| Crystal | Space group | Case | experimental value | Method | Result |
|---|---|---|---|---|---|
| BiTlCs₂Cl₆ | No. 225 | - | - | vdW-DF2 | theoretical minimum direct band gap 1.990 eV |
| C7H7ClO4 | P-1 | - | - | DSH | theoretical minimum direct band gap 5.791 eV |
| Pt₈SeS₇ | No. 1 | uniaxial [010] strain of +1.6% | - | MN12-L | theoretical minimum direct band gap 0.685 eV |
| CuRb₂Cl₃ | No. 139 | - | - | r2SCAN | theoretical minimum direct band gap 2.397 eV |
| As₂SSe₂ | No. 12 | 0.5 GPa | - | HSE06+D3(BJ) | theoretical minimum direct band gap 1.253 eV; mh* (harmonic average over directions) 0.423 m_e; median optical transition energy 3.453 eV |
| AuLiS | Cmcm | - | - | HSE06 | theoretical minimum direct band gap 2.723 eV |
| CAl₄Cl₆O | No. 160 | 1 GPa | - | evGW0@PBEsol | theoretical minimum direct band gap 4.415 eV |
| SnSe | I4/m | -0.8% biaxial strain in the (001) plane | unstrained SnSe (orthorhombic layered Pmcn, Pnma): smallest direct gap = 1.05 eV (300 K, polarised white-light reflection/transmission) | PBEsol | theoretical minimum direct band gap 0.931 eV |